Computed values

triclinic Ru<sub>3</sub>Ni<sub>3</sub>Co<sub>2</sub>Ge<sub>2</sub>Si<sub>6</sub> in P1 was studied in HSE06, where its calculated bandgap energy equals 0.00 eV. Experimentally, bulk CuAu3 (ordered L1_2, Pm-3m) has a band gap of 0 eV (metallic, no gap). the rhombohedral CuAu<sub>3</sub> (11-20) surface in R-3m (8.5 Å film) was studied in HSEsol, where its calculated bandgap energy equals 0.00 eV. The (100) surface of Cd2SSe in Pmmn (5.8 Å film) was studied in HSE06, where its calculated bandgap energy equals 0.00 eV. Within HSE06, tetragonal MgPb<sub>4</sub>Se<sub>5</sub> in I4 is found to have a calculated bandgap energy of 1.38 eV. Within HSE06, MgHg4Se4Te in I-4m2 is found to have a calculated bandgap energy of 0.23 eV. When bulk VScO4 (I41/amd) is measured, the optical gap is 3.49 eV (77 K, lowest band of the luminescence excitation spectrum). the zircon-type VScO<sub>4</sub> (110) surface (9.6 Å film) was studied in HISS, where its calculated bandgap energy equals 4.83 eV. the tetragonal CrW<sub>3</sub>V<sub>4</sub> (110) surface in P4/mmm (4.3 Å film) was studied in GGA-PBEsol, where its calculated bandgap energy equals 0.00 eV. Within HSE06, the (101) surface of TiAu4 in I4/m (13.5 Å film) is found to have a calculated bandgap energy of 0.00 eV. Within HSE06, the trigonal CuAg<sub>3</sub>Co<sub>2</sub> (11-20) surface in P3m1 (4.0 Å film) is found to have a calculated bandgap energy of 0.00 eV. Within HISS, the rhombohedral ordered Sn<sub>0.4</sub>Ge<sub>0.6</sub>Se<sub>0.4</sub>Te<sub>0.6</sub> (11-20) surface in R3m (6.3 Å film) is found to have a calculated bandgap energy of 1.07 eV. Within N12, the rhombohedral Ru<sub>3</sub>Ti<sub>2</sub>Sb<sub>2</sub> (11-20) surface in R3m (4.4 Å film) (remark: doubtful: the gap is so narrow that the bands may be crossed or inverted) is found to have a calculated bandgap energy of 0.11 eV. monoclinic ZnNi<sub>2</sub>La<sub>2</sub> in C2/m was studied in HSE06, where its calculated bandgap energy equals 0.00 eV. the orthorhombic Mo<sub>2</sub>BaF<sub>8</sub> (010) surface in Immm (8.3 Å film) was studied in WC (remark: not the ground state), where its calculated bandgap energy equals 1.02 eV. orthorhombic ordered AlAs<sub>0.4</sub>P<sub>0.4</sub>Sb<sub>0.2</sub> in Imm2 was studied in DD-RSH-CAM, where its calculated bandgap energy equals 1.47 eV. monoclinic ordered In<sub>0.5</sub>Ga<sub>0.5</sub>S in P2<sub>1</sub>/m was studied in HISS, where its calculated bandgap energy equals 1.67 eV. the tetragonal Pt<sub>2</sub>Co<sub>3</sub>Fe<sub>5</sub> (101) surface in P4/mmm (10.8 Å film) was studied in HISS, where its calculated bandgap energy equals 0.00 eV.